DFT results

RuNiGe2 (space group P4/mmm) by PBE -> N(E) within ~0.2 eV of E_F 0.559 states/eV per atom
barium boride (BaB6) (space group Pm-3m, cubic) by PBEsol -> lattice constant a 4.253 Å, density 4.366 g/cm3, mean NN distance 1.940 Å [measured: a = 4.262 Å (cubic), density = 4.36 g/cm³ (cubic, 289 K)]
As2Sb2SeTe5 (space group Pm), +0.5% biaxial strain in the (001) plane by r2SCAN (remark: doubtful: the k-points may have missed a band edge, or a crossing of bands) -> calculated smallest valence-to-conduction band gap at the same k-point 0.256 eV
lanthanum vanadium trioxide (LaVO3) (space group R-3c, rhombohedral), sheared by +1.5% between the [11-20] and [1-100] axes by PBEsol -> net magnetization 0.4 μB per atom
Sn2SiGeO8 (space group Pmmm, orthorhombic), -0.5% axial strain in the [100] direction by r2SCAN -> longest center-to-vertex distance in the Sn coordination polyhedron 2.050 Å, average transverse strain 0.178 %
TaVO4 (space group P-421m), no spin by r2SCAN+rVV10 (remark: doubtful: it includes the strain energy of another functional's geometry) -> energy relative to the ferromagnetically initialized configuration 993.6 meV per V atom
Nb8Al2C3N3 (space group P-3m1, trigonal), +1.5% axial strain in the [0001] direction by PBE -> lattice constant a 3.107 Å, c lattice constant 24.73 Å, density 7.027 g/cm3, mean NN distance 2.274 Å, shortest Nb–neighbor distance in the first coordination shell 2.146 Å, longest center-to-vertex distance in the Nb coordination polyhedron 2.272 Å
Ba2TiTaO6 (space group P4/mmm) by PW91 -> volume per atom 14 Å³ per atom
Sr2Ti2Sb2OF2 (space group I4/mmm, tetragonal), in the Sr2Ti2As2OF2 lattice by LAK -> N(E) within ~0.2 eV of E_F 0.388 states/eV per atom
Pb2CGe (space group P-4m2, tetragonal) by optB88-vdW -> lowest zone-center optical phonon frequency (negative if imaginary) 48.60 1/cm
CdMnSeTe (space group Cm, monoclinic), -1.5% axial strain in the [100] direction by HSE06 -> net magnetization 0.0 μB per atom
NbS2 (space group P-3m1) by PBE+D3(BJ) -> density 4.773 g/cm3, mean NN distance 2.467 Å, lattice constant a 3.317 Å, c lattice constant 5.732 Å, average nearest-neighbor distance at the 6-coordinate Nb site 2.467 Å [measured: NbS2 (P-3m1): a = 3.42, c = 5.938 Å (film, 293 K, synchrotron powder XRD); NbS2 (R3m): density = 4.54 g/cm³]
KNa2Cl3 (space group Immm, orthorhombic), +3% strain along the [100] axis, no transverse cell relaxation by PBEsol -> mean NN distance 2.849 Å, shortest K–neighbor distance in the first coordination shell 2.949 Å, longest center-to-vertex distance in the K coordination polyhedron 3.074 Å
TaMoS4, sheet, on the lattice of TaMoSe4 by r2SCAN -> electron work function 6.2 eV
Pd (space group Fm-3m) by EAM (force field) -> bulk modulus B 195 GPa [measured: bulk modulus = 180.8 GPa (300 K)]
In2Bi (space group P6/mmm) by PET-OMAD-S (machine-learned potential) -> volume per atom 28 Å³ per atom
Hf2Mo3C5 (space group R-3m, rhombohedral) by PET-MAD-S 1.6 (machine-learned potential) -> elastic stiffness coefficient c44 190.9 GPa
SnSb2O6 (space group R3), +1% uniaxial strain along [11-20] by HSE06@PBE -> calculated E_g 2.3 eV
L12 NbCo3 by PBE -> lattice constant a 3.630 Å, density 9.366 g/cm3, mean NN distance 2.567 Å, shortest Co–neighbor distance in the first coordination shell 2.567 Å, longest center-to-vertex distance in the Co coordination polyhedron 2.567 Å
MgAl (space group R-3m, rhombohedral), +1.5% strain along the [1-100] axis, no transverse cell relaxation by MS2 -> N(E) within ~0.2 eV of E_F 0.415 states/eV per atom, ⟨v_F⟩ 11.46 10⁵ m/s
Cu2ZnO4 (space group I41/amd, tetragonal) by PBEsol -> formation enthalpy -0.8 eV atom⁻¹
Th2FeS5 (space group C2/c, monoclinic), ferromagnetically ordered by rSCAN (remark: doubtful: it includes the strain energy of another functional's geometry) -> formation enthalpy -1.8 eV atom⁻¹
Os2AuZn4Ga (space group R-3m, rhombohedral) by WC -> calculated E_g 0.0 eV
ReMoSe4, sheet by PW91 -> N(E) within ~0.2 eV of E_F 0.425 states/eV per atom
Ag (space group Fm-3m) by rSCAN -> ⟨v_F⟩ 14.67 10⁵ m/s
Gd4Os7Ge6 (space group Im-3m) by PBE+U -> largest on-site spin moment 6.880 Bohr magnetons
BiFe2AlO6 (space group R3, rhombohedral), under biaxial strain of -0.8% in the (0001) plane by SCAN -> hole effective mass m_h* harmonically averaged over directions 1.401 m0, largest on-site spin moment 3.978 Bohr magnetons
LiC (space group Immm, orthorhombic) by PBE+D3(BJ) (remark: without LO-TO splitting) -> highest Γ-point phonon frequency 1872 1/cm [measured: highest zone-centre phonon = 1872 cm⁻¹ (powder, Raman at room temperature)]
Pb3TiO5 (space group I4/mcm, tetragonal) by PBEsol -> formation enthalpy -1.7 eV atom⁻¹
AlBN2 (space group P3m1, trigonal), under biaxial strain of -3% in the (0001) plane by r2SCAN -> volume per atom 8 Å³ per atom
AgYSe2 (space group P3m1) by SevenNet-l3i5 (machine-learned potential) (remark: without LO-TO splitting) -> highest Γ-point phonon frequency 189 1/cm
MgCdSTe (space group P3m1, trigonal), under biaxial strain of +3% in the (0001) plane by PBE+D3(BJ) (remark: without LO-TO splitting) -> highest Γ-point phonon frequency 348 1/cm